First-principles data

Formula; Symmetry; Functional; Result; expt.
TeI2; Pbca; r²SCAN+rVV10; "D_calc 5.03 g/cm^3; energy relative to competing phases 61 meV atom⁻¹; cohesive energy per atom 1.85 eV atom⁻¹"; -
RbBF4; I4_1/amd; r²SCAN0; average volume per atom 14.7 A^3/atom; RbBF4 (Pnma): volume 15.61 Å³/atom (diffraction)